DFT results

We ran GGA-PBEsol on rhombohedral LiMoSO (space group R3m) and found that its crystallographic density D_x is 5.327 g/cm³, its ⟨d_NN⟩ is 2.134 Å, its lattice constant a is 2.973 Å, its lattice parameter c is 18.44 Å and its mean distance d_avg of the 3 nearest atoms from the Li site is 1.975 Å.
When trigonal Al2Cu (space group P-3m1) ((11-20)-plane biaxial strain: +3%) is calculated with GGA-PBE (remark: without LO-TO splitting), the highest-frequency Γ mode without LO–TO splitting is 305 cm^-1.
We ran r2SCAN+rVV10 on orthorhombic Cr2OTeBr2 (space group Pmm2) and found that its total magnetic moment per atom is 1.09 μB/atom.
When Ba2Sn2N3F3 (space group Cm) is calculated with GGA-PBE, the first-shell ⟨d⟩ at the Sn site is 2.150 Å.
We ran PBE+D3(BJ) on trigonal Hf3V2Se8Te2 (space group P3m1) and found that its lattice constant a is 3.625 Å, its lattice parameter c is 30.09 Å, its crystallographic density D_x is 7.393 g/cm³, its ⟨d_NN⟩ is 2.626 Å, its shortest V–neighbor distance in the first coordination shell is 2.532 Å and its first-shell V bond distance (max.) is 2.541 Å.
We ran GGA-PBE on hexagonal Mg2Sn3O8 (space group P63mc) and found that its crystallographic density D_x is 5.402 g/cm³, its ⟨d_NN⟩ is 2.066 Å, its lattice constant a is 6.320 Å, its lattice parameter c is 9.468 Å and its mean distance d_avg of the 6 nearest atoms from the Sn site is 2.111 Å.
When cubic Al4PN3 (space group P-43m) is calculated with PET-MAD-S 1.6 (machine-learned potential), the VRH shear modulus G is 101.1 GPa, the Young's modulus E in the Hill approximation is 253.0 GPa, the elastic modulus C11 is 256.4 GPa, the elastic modulus C12 is 125.7 GPa, the elastic modulus C44 is 135.5 GPa and the ν_VRH is 0.251.
When orthorhombic LiGaAsCl (space group I212121) ((010)-plane biaxial strain: -1%) is calculated with GGA-PBE (remark: without LO-TO splitting), the highest-frequency Γ mode without LO–TO splitting is 324 cm^-1.
When Mo6PbS8 Chevrel phase ((0001)-plane biaxial strain: -1.2%) is calculated with GGA-PBEsol, the volume per atom is 17.8 A^3/atom. When unstrained Mo6PbS8 (R-3) is measured, the volume is 18.63 Å³/atom (diffraction).
When TiSi3C4 (space group P3m1) is calculated with MACE-MPA-0 (machine-learned potential), the B_0 is 198 GPa.
We ran GGA-PBEsol on rhombohedral InGaPAs (space group R3m) and found that its volume per atom is 24.1 A^3/atom.
When orthorhombic SiGeO4 (space group Cmmm) is calculated with GGA-PBE, the calculated band gap is 3.10 eV.
When tetragonal Sn6ZnS7 (space group I-4m2) is calculated with LDA, the crystallographic density D_x is 4.567 g/cm³, the ⟨d_NN⟩ is 2.589 Å, the lattice constant a is 3.747 Å, the lattice parameter c is 51.89 Å and the mean distance d_avg of the 4 nearest atoms from the Sn site is 2.698 Å.
When L12 Pt3Mn is calculated with PET-OMat-S (machine-learned potential) (remark: without LO-TO splitting), the highest-frequency Γ mode without LO–TO splitting is 196 cm^-1.
We ran MACE-MPA-0 (machine-learned potential) on tetragonal TiZrC2 (space group P4/mmm) and found that its volume per atom is 11.9 A^3/atom.
When a two-dimensional (2D) nanosheet of Mo2SeS3 is calculated with GGA-PBE, the CBM effective mass is 0.48 m_0.
We ran r²SCAN on orthorhombic NbCoCu (space group Imma) ((001)-plane biaxial strain: -0.8%) and found that its total magnetic moment per atom is 0.56 μB/atom.
We ran TPSS on tetragonal InAl2PAs2 (space group I-4m2) (2 GPa) and found that its volume per atom is 23.4 A^3/atom.
When cubic perovskite strontium titanium trioxide (uniaxial [111] strain of +2.4%, laterally clamped) is calculated with GGA-PBEsol, the calculated band gap is 1.73 eV. When unstrained SrTiO3 (Pm-3m) is measured, the band gap is 3.2 eV (powder, photoelectrochemical photocurrent spectrum).
We ran MACE-MPA-0 (machine-learned potential) on cubic CaMg4La (space group F-43m) and found that its lowest optical phonon frequency at Γ (imaginary shown as negative) is 98.95 cm^-1.
We ran GGA-PBE on trigonal zinc silicon nitride (space group P3m1) ((0001)-plane biaxial strain: +1.2%) and found that its strain component in the direction normal to (0001) is -0.500 %.
We ran GGA-PBEsol on a two-dimensional (2D) nanosheet of NbMoS4 (using the NbMoSe4 cell parameters) and found that its WF is 6.15 eV.
When ZrTiV2O8 (space group Imm2) is calculated with HSE, the highest spin magnetic moment among all atomic sites is 0.785 μ_B.
When Cd2Bi2Se5 (space group P-3m1) is calculated with HSE, the calculated band gap is 0.90 eV.